DFT results

Crystal, Space group, Case, Functional, Remark, Result, lab value
polar orthorhombic (Pca21) HfO2 with Gd on 3.12% of the cation sites and Nb on 3.12% of the cation sites, -, "stress-free, one quasi-random Hf30GdNbO64 cell", LDA, not checked against measurements, lattice constant a 5.189 Å; lattice constant b 4.986 Å; lattice constant c 5.006 Å, -
Sm-type elemental lithium, -, -, RPBE, -, lattice constant a 3.0987 Å; lattice constant c 22.7807 Å, "a = 3.101, c = 22.765 Å (9-layer polytype, polycrystal, 20 K, neutron powder diffraction by Berliner et al.)"
(110) SrTiO₃/BaZrO₃ perovskite SL, -, "3 and 1 cation planes in turn, stress-free, space group Pmc21, pseudocubic axes a ≤ b", PBEsol, not checked against measurements; its symmetry isn't settled, lattice constant a 3.953 Å; lattice constant b 3.953 Å; lattice constant c 4.030 Å; volume per formula unit 62.97 Å³; mean bond angle at the anions that join octahedra 169.8 degrees; largest deviation of a cell angle from 90° 0.2 degrees, -
wurtzite-structure AlN containing 8.33 at.% lithium and 8.33 at.% phosphorus relative to total cations, -, "cell and ions relaxed to zero stress, single Al₄₀Li₄P₄N₄₈ SQS cell", r2SCAN, not checked against measurements, lattice constant a 3.104 Å; lattice constant c 4.963 Å, -
perovskite-type SrTiO₃ in which lanthanum replaces 1 of the strontium atoms and aluminum replaces 1 of the titanium atoms in 4 formula units, -, "minimum-energy configuration among those tried, (001) film, biaxial strain ε_∥ = -1%, SG P2, a_pc ≤ b_pc", LDA, not checked against measurements; for one orientation of the dopants, lattice constant a 3.787 Å; lattice constant b 3.787 Å; lattice constant c 3.875 Å; volume per formula unit 55.58 Å³; mean bond angle at the anions that join octahedra 170.6 degrees, -
wurtzite-structure AlN containing 8.33 at.% magnesium and 8.33 at.% germanium relative to total cations, -, "cell and ions relaxed to zero stress, single Al₄₀Mg₄Ge₄N₄₈ SQS cell", PBEsol, not checked against measurements, lattice constant a 3.135 Å; lattice constant c 5.021 Å, -
zinc-blende-type AlN alloyed with La at a cation fraction of 8.33%, -, "cell and ions relaxed to zero stress, single Al₄₄La₄N₄₈ SQS cell", LDA, not checked against measurements, lattice constant a 4.434 Å, -
layered hexagonal (held flat) Al0.75Sc0.25N with Zn on 6.25% of the cation sites and compensating vacancies on 2.08% of the N sites, -, "stress-free, one quasi-random Al33Sc12Zn3N47 cell", r2SCAN, not checked against measurements, lattice constant a 3.424 Å; lattice constant c 4.249 Å, -
tetragonal TaGa₃, No. 139, -, RPBE, -, lattice constant a 3.862 Å; lattice constant c 8.819 Å, "a = 3.796, c = 8.704 Å (D022)"
wurtzite Al0.67Sc0.33N with B on 8.33% of the cation sites, -, "(0001) film at +1% biaxial strain, one quasi-random Al28Sc16B4N48 cell", LDA, not checked against measurements, lattice constant a 3.261 Å; lattice constant c 4.761 Å, -
"HfO₂ (polar orthorhombic, Pca2_1) with Al on 6.25% of cation sites and O-site vacancies of which 1.56% of O sites are compensating and 3.12% uncompensated", -, "cell and ions relaxed to zero stress, single Hf₃₀Al₂O₆₁ SQS cell", PBEsol, not checked against measurements, lattice constant a 5.208 Å; lattice constant b 4.989 Å; lattice constant c 5.009 Å, -
rock-salt CaO, -, "stress-free, space group Fm-3m, pseudocubic axes a ≤ b ≤ c", r²SCAN+rVV10, -, lattice constant a 4.777 Å; lattice constant b 4.777 Å; lattice constant c 4.777 Å; volume per formula unit 27.25 Å³, -
Ba-doped rutile TiO₂ with 1 Ba replacing Ti and 2 interstitial H per 16 formula units, -, "lowest-energy configuration in the search, zero-stress geometry, symmetry P1, a ≤ b along the parent rutile axes", LDA, not checked against measurements; the rutile cell is partly reconstructed; the rutile cell can't hold a distortion that may lower it, lattice constant a 4.563 Å; lattice constant b 4.723 Å; lattice constant c 2.992 Å; volume per formula unit 32.20 Å³; largest deviation of a cell angle from 90° 2.7 degrees, -
Sr-doped polar orthorhombic HfO₂ (Pca2₁) with Sr on 6.25% of cation sites and charge-compensating vacancies on 3.12% of O sites, -, "(001) film, in-plane biaxial strain -2%, a single quasi-random Hf₃₀Sr₂O₆₂ configuration", r2SCAN, not checked against measurements, lattice constant a 5.168 Å; lattice constant b 4.935 Å; lattice constant c 5.177 Å, -
Ruddlesden-Popper Sr3Ti2O7, -, "(001) film at -3% biaxial strain, space group Ccce, the ideal Ruddlesden-Popper cell's axes a ≤ b", LDA, not checked against measurements, lattice constant a 3.734 Å; lattice constant b 3.734 Å; lattice constant c 20.624 Å; volume per formula unit 143.79 Å³; mean bond angle at the anions that join octahedra 166.6 degrees, -
wurtzite-structure GaN containing 25 at.% calcium and 25 at.% silicon relative to total cations, -, "cell and ions relaxed to zero stress, single Ga₂₄Ca₁₂Si₁₂N₄₈ SQS cell", r2SCAN, not checked against measurements, lattice constant a 3.286 Å; lattice constant c 5.186 Å, -
hexagonal WNiP₂, No. 194, -, r2SCAN, -, lattice constant a 3.332 Å; lattice constant c 11.169 Å, -
Ruddlesden-Popper Sr3Ti2O7 with 2 Pb for Sr in 2 formula units, -, "lowest arrangement found, stress-free, space group P-1, the ideal Ruddlesden-Popper cell's axes a ≤ b", LDA, not checked against measurements, lattice constant a 3.848 Å; lattice constant b 3.872 Å; lattice constant c 20.245 Å; volume per formula unit 150.73 Å³; mean bond angle at the anions that join octahedra 172.1 degrees; largest deviation of a cell angle from 90° 1.9 degrees, -
Zn-doped zincblende GaN (6.25% cation substitution) with charge-compensating vacancies on 2.08% of the N sites, -, "cell and ions relaxed to zero stress, single Ga₄₅Zn₃N₄₇ SQS cell", r2SCAN, not checked against measurements, lattice constant a 4.514 Å, -
δ-dinickel silicide, -, -, r2SCAN, -, lattice constant a 4.9316 Å; lattice constant b 3.6976 Å; lattice constant c 7.0088 Å, "a = 7.061, b = 4.992, c = 3.741 Å (orthorhombic Co2Si-type, 300 K, Pbnm setting, powder x-ray diffraction, on the paper's own axes)"
rutile-type TiO₂ with 1 Al on the Ti sublattice and 1 F on the O sublattice per 8-formula-unit cell, -, "lowest-energy configuration found, (110) film epitaxially strained to SnO₂, space group P1, axes of the ideal rutile cell with a ≤ b", PBEsol, not checked against measurements, lattice constant a 4.575 Å; lattice constant b 4.600 Å; lattice constant c 3.212 Å; volume per formula unit 33.72 Å³; largest deviation of a cell angle from 90° 3.6 degrees, -
HfO₂ in the polar orthorhombic Pca2_1 structure doped with Si at 3.12% of cation sites and containing uncompensated O vacancies at 1.56% of O sites, -, "cell and ions relaxed to zero stress, single Hf₃₁SiO₆₃ SQS cell", HSE06, not checked against measurements, lattice constant a 5.249 Å; lattice constant b 5.015 Å; lattice constant c 5.035 Å, -
rutile cell of 16 TiO₂ formula units in which 1 Al and 1 Sb occupy Ti sites, -, "lowest arrangement found, stress-free, space group Fmm2, the ideal rutile cell's axes a ≤ b", PBEsol, not checked against measurements, lattice constant a 4.590 Å; lattice constant b 4.590 Å; lattice constant c 2.945 Å; volume per formula unit 31.02 Å³; largest deviation of a cell angle from 90° 0.1 degrees, -
"(Ca, Zr) co-doped layered hexagonal Al₀.₇₅Sc₀.₂₅N with 4.17% Ca and 4.17% Zr on the cation sites, layers held flat", -, "cell and ions relaxed to zero stress, single Al₃₂Sc₁₂Zr₂Ca₂N₄₈ SQS cell", r²SCAN+rVV10, not checked against measurements, lattice constant a 3.444 Å; lattice constant c 4.312 Å, -
Ruddlesden-Popper form of Sr₄Ti₃O₁₀, -, "stress-free, space group Cmce, the ideal Ruddlesden-Popper cell's axes a ≤ b", r²SCAN+rVV10, its symmetry isn't settled, lattice constant a 3.893 Å; lattice constant b 3.893 Å; lattice constant c 28.077 Å; volume per formula unit 212.79 Å³, -
CaCu5-type SrCu₅, -, -, PBEsol, -, lattice constant a 5.1629 Å; lattice constant c 3.9748 Å, "a = 5.261, c = 4.058 Å (diffraction)"
In-substituted Al₀.₆₇Sc₀.₃₃N in the rocksalt structure (In cation-site fraction 4.17%), -, "cell and ions relaxed to zero stress, single Al₃₀Sc₁₆In₂N₄₈ SQS cell", r²SCAN+rVV10, not checked against measurements, lattice constant a 4.242 Å, -
lanthanum-doped TiO₂ anatase (2 La in place of titanium and 1 vacant oxygen site in 8 formula units), -, "space group P1, fully optimized lattice, most stable atomic arrangement found, axes referred to ideal anatase with a ≤ b", PBEsol, not checked against measurements; the anatase cell is probably only metastable; the anatase cell is partly reconstructed, lattice constant a 3.735 Å; lattice constant b 3.985 Å; lattice constant c 10.850 Å; volume per formula unit 39.66 Å³; largest deviation of a cell angle from 90° 9.5 degrees, -
In-substituted wurtzite GaN (16.7% cation-site substitution), -, "cell and ions relaxed to zero stress, single Ga₄₀In₈N₄₈ SQS cell", HSE06, not checked against measurements, lattice constant a 3.243 Å; lattice constant c 5.263 Å, -
"zinc-blende-type AlN alloyed with Zn and Zr at cation fractions of 16.7% and 16.7%, respectively", -, "cell and ions relaxed to zero stress, single Al₃₂Zn₈Zr₈N₄₈ SQS cell", LDA, not checked against measurements, lattice constant a 4.467 Å, -
wurtzite-structure AlN containing 8.33 at.% zinc and 8.33 at.% titanium relative to total cations, -, "(0001) film, in-plane biaxial strain -3%, a single quasi-random Al₄₀Zn₄Ti₄N₄₈ configuration", r²SCAN+rVV10, not checked against measurements, lattice constant a 3.043 Å; lattice constant c 5.087 Å, -
SrHfO₃ perovskite, -, "P21/c film in (111) orientation, strained -2% along both in-plane directions, a ≤ b ≤ c in the pseudocubic basis", PBEsol, not checked against measurements, lattice constant a 4.030 Å; lattice constant b 4.046 Å; lattice constant c 4.046 Å; volume per formula unit 65.91 Å³; mean bond angle at the anions that join octahedra 155.4 degrees; largest deviation of a cell angle from 90° 1.6 degrees, -